Calculated properties

r2SCAN+rVV10 gives a (01$\bar{1}$2)-oriented surface of NaAlSnP$_{2}$ (sodium aluminum tin phosphide) [No. 160] (remark: may be polar) a surface energy σ of 0.79 J/m^2. r2SCAN+rVV10 predicts that Mg$_{3}$HgSn$_{2}$Se$_{8}$ (magnesium mercury tin selenide) [No. 12] has a formation enthalpy of -0.81 eV/atom. r2SCAN gives the (111) Re$_{2}$FeNi$_{12}$Rh$_{8}$B$_{6}$ surface [No. 225] (slab: large) a ΔE$_{ads}$(H$_{2}$O) at the r²SCAN level of -0.60 eV, a ΔE$_{ads}$(NH$_{3}$) at the r²SCAN level of -1.06 eV and an adsorption energy of H$_{2}$O relative to that of NH$_{3}$ at the r²SCAN level of 0.45 eV. r2SCAN gives Ag$_{2}$HgGeSe$_{2}$S$_{2}$ [No. 1] (spin polarisation off) a crystallographic density D$_{x}$ of 5.99 g/cc and an atomisation energy per atom of 2.90 eV/atom. r2SCAN+rVV10 gives Li2HfGeO5 [P4/nmm] a net spin moment of 0.00 μB/atom. the study of doping limits (r2SCAN, against HSE06's band edges) predicts that Si$_{3}$As$_{4}$ [No. 215] has an E$_{F}$ − E$_{V}$ at the p-type doping limit of -0.12 eV and an n-type dopability limit below the conduction-band minimum (CBM) of -0.80 eV. r2SCAN gives Ag21Hg3Si7BO32 [R3] an energy above the convex hull of competing phases of 43 meV/atom. r2SCAN+D4 gives AlAsSe$_{3}$ [No. 12] a bulk modulus of 19 GPa. r2SCAN predicts that the (101) Cu$_{2}$GeTe$_{3}$ surface [No. 44] has a surface energy σ of 0.32 J/m^2. r2SCAN gives CuInMo$_{2}$O$_{8}$ (copper indium molybdenum oxide) [No. 12] a formation enthalpy of -1.83 eV/atom. TDDFT on the F centre (PBE0, in an embedded cluster) predicts that SrCaO$_{2}$ (strontium calcium oxide) [No. 123] has a TDDFT mean energy of the F-centre absorption band of 3.46 eV, a lowest F-center absorption energy (TDDFT) of 3.19 eV and a F-center band splitting (TDDFT) of 0.83 eV. r2SCAN gives PbSO$_{3}$F$_{4}$ [No. 198] a shear modulus G of 4 GPa and a Young's modulus of 10 GPa. RPA on RPBE's orbitals, for r2SCAN+rVV10's lowest face predicts that rock-salt YS has an E$_{surf}$ (RPA) of 0.82 J/m^2. r2SCAN+rVV10 gives Zn$_{2}$P$_{2}$S$_{6}$ [No. 2] a net spin moment of 0.00 μB/atom. r2SCAN predicts that Sc$_{5}$Zr$_{2}$WN$_{8}$ (scandium zirconium tungsten nitride) [No. 12] has a net spin moment of 0.00 μB/atom. r2SCAN+rVV10 predicts that NiPt2AgAu [Cmmm] has a crystallographic density D$_{x}$ of 16.72 g/cc, an energy above the convex hull of competing phases of 27 meV/atom, an atomisation energy per atom of 4.90 eV/atom and a D(E$_{F}$) of 0.49 per eV per atom. HSE06 gives Bi$_{2}$OS$_{2}$ [No. 129] a calculated band gap of 1.28 eV. In experiments on it, the optical gap is 0.99 eV (from a Tauc plot that assumes a direct transition, at an unstated temperature, by diffuse reflectance, on a powder). r2SCAN gives PdAuIn2 [Fm-3m] a net spin moment of 0.00 μB/atom. HSEsol predicts that NaLi$_{2}$Ge$_{3}$SeS$_{5}$ [No. 2] has a net spin moment of 0.00 μB/atom. r2SCAN+rVV10 gives Ta$_{3}$S$_{4}$ (tantalum sulfide) [No. 164] a formation enthalpy of -1.12 eV/atom. r2SCAN predicts that the (013) intermetallic La$_{2}$Pt surface [No. 62] has a surface energy σ of 0.71 J/m^2. r2SCAN gives FeHf$_{2}$N$_{4}$ (iron hafnium nitride) [No. 194] (spin polarisation off) a crystallographic density D$_{x}$ of 9.94 g/cc, an atomisation energy per atom of 6.26 eV/atom and a D(E$_{F}$) of 0.395 per eV per atom. HSE06 predicts that Tl2CdO2 [R-3m] has a calculated smallest direct gap of 2.20 eV. r2SCAN predicts that LiMgInTeO6 [R3] (elements: metals) has a lowest antisite pair formation energy of -0.04 eV.